Compound; Space group; Case; Method; Result; expt.
Ba2 Ga1 O6 Sb1; Fm-3m, #225; -; r2SCAN meta-GGA; net magnetic moment μ 0.00 μ_B/atom; -
Ce1 O4 Th1; P4/nmm, #129; -; r2SCAN meta-GGA; "theoretical density 8.60 g/cm^3; E_compound − E_competing phases 8 meV per atom; cohesive energy Ec 7.49 eV/atom"; -
Mo3 N4 Ta3; P4mm, #99; -; r2SCAN meta-GGA; volume per atom 11.6 Å^3/atom; -
Fe₂OCl₄·4H₂O; P-42m, #111; -; r2SCAN+U+rVV10; net magnetic moment μ 0.00 μ_B/atom; -
magnesium silver antimonide; P4/mmm, #123; -; r2SCAN meta-GGA; "theoretical density 6.29 g/cm^3; E_compound − E_competing phases 87 meV per atom; cohesive energy Ec 2.58 eV/atom; DOS at EF 0.18 per eV per atom"; -
Co1 Ga1 Ge1 Lu1; Cmcm, #63; -; r2SCAN meta-GGA; "theoretical density 9.21 g/cm^3; E_compound − E_competing phases 100 meV per atom; cohesive energy Ec 4.40 eV/atom; DOS at EF 0.66 per eV per atom"; -
F2 Gd3 O4 Rb1; P-3, #147; -; r2SCAN+rVV10; calculated Eg^dir 3.40 eV; -
zinc metagermanate; Aem2, #39; -; r2SCAN meta-GGA; net magnetic moment μ 0.00 μ_B/atom; -
H5 K2 Mn1 Na1; I4/mcm, #140; -; r2SCAN meta-GGA; E_form -0.17 eV/atom; -
Be4 Rh3; I4/mmm, #139; -; r2SCAN meta-GGA; E_form -0.59 eV/atom; -
Li5 O3 Rb1; Pm, #6; -; a learned potential, on a structure that the potential relaxed and DFT didn't; "volume of the MLFF-optimized structure without DFT optimization 11.85 Å^3/atom; MLFF formation energy E_form of the MLFF-optimised structure without DFT re-optimisation -1.789 eV/atom; ΔE_MLIP vs. competing phases (MLIP-relaxed, not DFT-relaxed) 139 meV per atom"; -
cesium tetraiodoaluminate; I-42m, #121; -; r2SCAN+rVV10; "theoretical density 3.70 g/cm^3; cohesive energy Ec 2.87 eV/atom"; -
Al8 Cu3 Re9; I4/mmm, #139; -; r2SCAN meta-GGA; net magnetic moment μ 0.00 μ_B/atom; -
Fe4 Na3 O8; P1, #1; -; r2SCAN meta-GGA; E_form -1.68 eV/atom; -
BaPt2Be2; I4/mmm; -; DFT (PBE); E_form -0.54 eV/atom; -
lead titanate; Fd-3m, #227; -; r2SCAN+rVV10; volume per atom 13.3 Å^3/atom; PbTiO3 (P4mm): volume = 12.62 Å³/atom (298 K, diffraction)
F4 Li1 Mn1; R3, #146; -; r2SCAN+U; calculated band gap Eg 2.47 eV; -
nickel trichloride; R-3c, #167; -; DFT (PBE); "theoretical density 3.40 g/cm^3; cohesive energy Ec 2.67 eV/atom; DOS at EF 0.31 per eV per atom"; -
HoO(OH); P21/m; -; r2SCAN+rVV10; volume per atom 10.7 Å^3/atom; -
ErIr2Si; Pnma; -; DFT (PBE); volume per atom 16.7 Å^3/atom; -
cubic Laves phase SrRh₂; -; -; r2SCAN meta-GGA; E_form -0.28 eV/atom; -
F7 V2; Pna2₁, #33; -; r2SCAN+U+rVV10; "theoretical density 3.19 g/cm^3; E_compound − E_competing phases 20 meV per atom"; -
Al3 B1 Nb5; P6₃/mcm, #193; compare: mixture; PBE against the same mixture; energy above the competing phase assemblage with the Perdew-Burke-Ernzerhof functional 17 meV per atom; -
Ac1 Br6 K3; R-3, #148; -; r2SCAN0; calculated band gap Eg 6.87 eV; -